First-principles data

PET-OMat-S (machine-learned potential) gives Pt2Ni2GeSi3 (space group Pm) a cell volume per atom of 14.1 A^3/atom.
optB88-vdW gives InNbS4 (space group P-6m2) (+2% [11-20] uniaxial strain) a cell volume per atom of 21.5 A^3/atom.
DFT-PBEsol gives Sc4InBAs6 (space group P3m1) a cell volume per atom of 23.6 A^3/atom.
DFT (LDA) gives wurtzite AlN a cell volume per atom of 10.3 A^3/atom. In the lab, it shows a volume of 10.43 Å³/atom (diffraction).